DFT results

Within r²SCAN+rVV10, GdSnMoI7O24 (P1) is found to have a computed energy band gap of 2.9 eV.
Within PBEsol, the (102) surface plane of ScTiTaOs4Al (P4/mmm) is found to have a surface energy γ of 3.2 J/m^2.
TiO(SeO4) (P4/n) was studied in r²SCAN+U+rVV10, where its B_0 equals 70 GPa.
The (110) surface plane of CaTi2O4 (Cmcm) was studied in r2SCAN, where its workfunction equals 2.2 eV.
Na2GaIO6 (R3) was studied in r2SCAN, where its magnetic moment equals 0.0 μB/atom.
Within r²SCAN+rVV10, SrBi4Te4 (P-3m1) is found to have a D_calc of 7.46 g/cm3, an energy above the convex hull of competing phases of 40 meV/atom, a crystal binding energy relative to isolated atoms of 3.03 eV atom⁻¹ and a density of states at the Fermi level of 0.02 per eV per atom.
Within HSE06, BeGe2B2O8 (I4_1/acd) is found to have a computed minimum direct energy gap of 6.46 eV.
BaCaSi (Pnma) was studied in r²SCAN+rVV10, where its formation energy from the elements equals -0.6 eV atom⁻¹.
Within r2SCAN, ScMnP (P4/nmm) is found to have a volume of 15 Å^3/atom.
Within DD-r²SCANH with spin-orbit coupling, Mo4SiSe8 (F-43m) is found to have a difference between the lowest direct and fundamental band gaps (E_dir − E_g) in DD-r2SCANH of 0.34 eV.
Within RPBE, the (0001) surface plane of LiNi16Si24Te8 (P3m1) is found to have a H adsorption energy (RPBE) of 0.72 eV.
The (110) surface plane of TlAuSe (Cmcm) was studied in the study of adsorption in HSE06 (starting from r²SCAN's structures), where its DFT-HSE06 adsorption energy of atomic oxygen equals 2.20 eV, its DFT-HSE06 adsorption energy of atomic sulfur equals 0.87 eV and its ΔΔE_ads(O − S) from HSE06 hybrid DFT equals 1.33 eV.
Within r²SCAN+rVV10, the (11-20) surface plane of K4AgAsSe (R3m) is found to have a surface energy γ of 0.4 J/m^2.
Within r²SCAN+rVV10, CdGeN2 (Pna21) is found to have a B_0 of 167 GPa.
Hf5PbSnB8 (P-6m2) was studied in r2SCAN, where its D_calc equals 11.32 g/cm3, its energy above the convex hull of competing phases equals 32 meV/atom, its crystal binding energy relative to isolated atoms equals 6.71 eV atom⁻¹ and its density of states at the Fermi level equals 0.17 per eV per atom.
Within HSE06, Li4HgCdSn2S8 (P1) is found to have a computed minimum direct energy gap of 2.93 eV and a computed electronic band gap E_g with SOC included of 2.92 eV.
fluorite-type lanthanum dihydride (Fm-3m) was studied in r2SCAN, where its volume equals 15 Å^3/atom. Experimentally, it has a volume of 15.00 Å³/atom (diffraction).
Within HSE06, TaSi4N7 (P6_3mc) is found to have a volume of 11 Å^3/atom.
Within r2SCAN, the (112) surface plane of Cs4TeO5 (I4) is found to have a surface energy γ of 0.3 J/m^2.
ScPt5Si (P4/mmm) was studied in r2SCAN, where its D_calc equals 15.90 g/cm3, its energy above the convex hull of competing phases equals -26 meV/atom, its crystal binding energy relative to isolated atoms equals 6.32 eV atom⁻¹ and its density of states at the Fermi level equals 0.31 per eV per atom.
Within r2SCAN, NiPSe (Pbcn) is found to have a B_0 of 54 GPa.
Within r2SCAN, the (-131) surface plane of Hf12N13 (P-1) is found to have a surface energy γ of 1.7 J/m^2.
Within r²SCAN+rVV10, Mg4VS5 (I4/m) is found to have a largest site-resolved magnetic moment of 2.44 Bohr magnetons, a μ_0M_s of 0.00 T and an energy of the lowest non-ferromagnetic order relative to the ferromagnetic state of -33 meV per magnetic atom.
Within r2SCAN, YCoAl (Pnma) is found to have a B_0 of 84 GPa.
The (001) surface of CuMg2O3 (P4/nmm) was studied in r²SCAN+U+rVV10, where its ionization potential equals 5.8 eV.
Within HSE06, vanadium(II) sulfide (Cmcm) is found to have a computed minimum direct energy gap of 2.47 eV.
Within r²SCAN+U+rVV10, cupric chromate (P-1) is found to have a magnetic moment of 0.0 μB/atom.
Within HSE06, ilmenite-type zinc metagermanate is found to have a computed minimum direct energy gap of 4.56 eV.
Within r2SCAN, the (111) surface of Zr2MoSi2 (P4/mbm) is found to have a workfunction of 4.2 eV.
Within r2SCAN, K4Sc14S21 (C2/m) is found to have a G-modulus of 34 GPa and an E of 85 GPa.
Within r2SCAN, Rb2Ge2O3 (I213) is found to have a magnetic moment of 0.0 μB/atom.
MgCr5S8 (I-4m2) was studied in r2SCAN, where its formation energy from the elements equals -1.1 eV atom⁻¹.